wurtzite InN(10$\bar{1}$0) surface, 12.3 Å film | DFT (LDA) | computed bandgap energy 0.31 eV [experimental value: bulk InN (P63mc): band gap = 0.7 eV (photoluminescence)]
In$_{2}$PSb(11$\bar{2}$0) surface (No. 160), 8.8 Å film | DFT-PBE | computed bandgap energy 0.96 eV
GeSb$_{2}$Te$_{4}$ (No. 160) | vdW-DF2 | computed bandgap energy 0.37 eV
Sc$_{2}$AlN$_{3}$ (No. 71) | DFT-HSE06 | computed bandgap energy 1.57 eV
C40 CrSi$_{2}$(0001) surface (No. 180), 4.2 Å film | DFT-PBE (remark: doubtful) | computed bandgap energy 0.00 eV [experimental value: bulk CrSi2 (P6222): band gap = 0.35 eV]
GaAl$_{2}$PAs$_{2}$ (No. 8) | PBEsol+D3 | computed bandgap energy 1.37 eV
CsSrICl2 (P4mm) | rSCAN | computed bandgap energy 4.93 eV
TaNbN$_{2}$ (No. 44) | DFT-PBE | computed bandgap energy 0.40 eV
WMoSi$_{4}$(100) surface (No. 12), 7.8 Å film | RPBE | computed bandgap energy 0.00 eV
rutile SnO2 (P42/mnm), (001) surface, 4.8 Å film | HSE06@PBE | computed bandgap energy 2.01 eV [experimental value: bulk SnO2 (rutile, P42/mnm): band gap = 3.5 eV]
Sn$_{4}$Se$_{5}$S$_{3}$ (No. 8) | vdW-DF2 | computed bandgap energy 0.61 eV
Pt$_{2}$Ni$_{2}$Ga$_{3}$Al$_{3}$ (No. 6) | DFT-r2SCAN | computed bandgap energy 0.00 eV
beta-Si3N4 (P63/m), (0001) surface, 7.3 Å film | HSE06@PBE | computed bandgap energy 3.27 eV [experimental value: bulk Si3N4 (amorphous): band gap = 5.0 eV (298 K)]
SnSb$_{2}$Te$_{4}$ (No. 166) | HSEsol | computed bandgap energy 0.22 eV
MoRuSi (No. 216) | DFT-r2SCAN | computed bandgap energy 0.00 eV
InI, 2D form | DFT-HSE06 | computed bandgap energy 2.75 eV